Calculated properties

| Formula | Symmetry | Case | lab value | Method | Remark | Result |
|---|---|---|---|---|---|---|
| ThFe2Ge2 | I4/mmm | Bi substituting for Ge, 1 in 10 | - | r2SCAN+rVV10 | - | energy of substitution 1.98 eV |
| geikielite (MgTiO3) | R-3 | Ru substituting for Ti, 1 in 14 | undoped MgTiO3 (geikielite, R-3): band gap 3.7 eV | r2SCAN meta-GGA | - | theoretical maximum bandgap in the neighbourhood of the Fermi energy 1.051 eV; theoretical highest occupied to lowest unoccupied eigenvalue gap 0.633 eV |
| CoNi5Pd2 | Immm | - | - | DFT (PBEsol) | - | lowest optical-branch frequency at the BZ center (negative for an imaginary mode) 92.88 cm⁻¹ |
| Mn4N3 | I4/mmm | substitutional Sn impurity at the Mn site (Sn(Mn)) (5-fold site), substituted fraction x = 1/20 | - | HISS | - | total spin moment per cell 1.918 μ_B; highest spin moment of any atom 3.964 μ_B |
| AuIn5Pd6 | Immm | (001) surface plane, 20.5 Å thin film | - | DFT (PBEsol) | - | density of states N(E) averaged over approximately EF ± 0.2 eV 0.401 states/eV per atom |
| Hg2U | P6/mmm | (10-10) surface plane, 17.6 Å thin film | - | DFT (PBEsol) | - | γ_surf 1.17 J m-2 |
| Na2GaI3 | Immm | S substituting for I (site 2 of 2), 1 in 27 | - | DFT (PBEsol) | - | energy of substitution 1.27 eV |
| ordered NiGa0.8Al0.2 | P4/mmm | (110) surface plane, 8.2 Å thin film | - | SevenNet-0 (machine-learned potential) | - | γ_surf 0.93 J m-2 |
| BeTe2Zn | P3m1 | (11-20) surface plane, 4.1 Å thin film | - | HSE12s | - | theoretical band-gap energy 3.68 eV |
| AlBaPdZn | R3m | (11-20) surface plane, 6.5 Å thin film | - | DFT-LDA | doubtful: it includes the strain energy of another functional's geometry | γ_surf 0.88 J m-2 |
| Ga2O4Zn spinel | - | substitutional Ti impurity at the Zn site (Ti(Zn)), substituted fraction x = 1/4 | - | BEEF-vdW | doubtful: the moment doesn't fit the electron count, so bands are partly filled on this k-mesh | theoretical maximum bandgap in the neighbourhood of the Fermi energy 2.737 eV; theoretical highest occupied to lowest unoccupied eigenvalue gap 0.000 eV |
| LiH4PCO3 | P21/c | - | - | rVV10 | - | formation energy per atom -1.31 eV per atom |
| Cl3Ti | C2/c | two-dimensional structure, thickness 1 layer | - | HSE06+D3(BJ) | - | net magnetization 0.25 Bohr magnetons per atom |
| Nb2WAlC2 | P63mc | In substituting for Al, 1 in 8 | - | DFT (PBEsol) | - | energy of substitution 0.56 eV |
| AsNi11Si4 | Ama2 | distant dopant pair | - | HSE06 hybrid DFT | - | density of states N(E) averaged over approximately EF ± 0.4 eV 0.468 states/eV per atom |
| Al2Cu2InSc2Sn | Cmmm | - | - | MACE-MPA-0 (machine-learned potential) | - | average volume per atom 18.0 Å^3/atom |
| Cd4SeTe4Zn | Cm | substitutional Al impurity at the Cd site (Al(Cd)) (site 3 of 4), 12.5% Al doping | - | HSE06 hybrid DFT | - | theoretical maximum bandgap in the neighbourhood of the Fermi energy 1.425 eV; theoretical highest occupied to lowest unoccupied eigenvalue gap 0.000 eV |
| Ir2SrZn | R-3m | substitutional Pt impurity at the Ir site (Pt(Ir)), substituted fraction x = 1/16 | - | DFT (PBEsol) | - | energy of substitution -0.80 eV |
| FePdPt3 | P-1 | - | - | PET-OMat-S (machine-learned potential) | - | average volume per atom 15.0 Å^3/atom |
| CaO3Sn | R-3 | substitutional Mn impurity at the Sn site (Mn(Sn)), substituted fraction x = 1/6 | undoped CaO3Sn (R-3): band gap 4.4 eV (powder, optical absorption) | HISS | - | theoretical maximum bandgap in the neighbourhood of the Fermi energy 4.687 eV; theoretical highest occupied to lowest unoccupied eigenvalue gap 4.687 eV; total spin moment per cell 3 μ_B; highest spin moment of any atom 2.862 μ_B |
| Cs2MgCl4 | I4/mmm | (001) surface, 8.4 Å film | - | r2SCAN meta-GGA | - | EA 0.48 eV |
| PdTaTe2 | P21/c | - | - | r2SCAN+D3(BJ) | - | formation energy per atom -0.39 eV per atom |
| BiCaPd | Pnma | (100) surface plane, 14.8 Å thin film | - | HSE06 hybrid DFT | - | density of states N(E) averaged over approximately EF ± 0.2 eV 0.339 states/eV per atom |
| PtSnV2Se8 | C2/m | - | - | rVV10 | - | lowest optical-branch frequency at the BZ center (negative for an imaginary mode) -83.31 cm⁻¹ |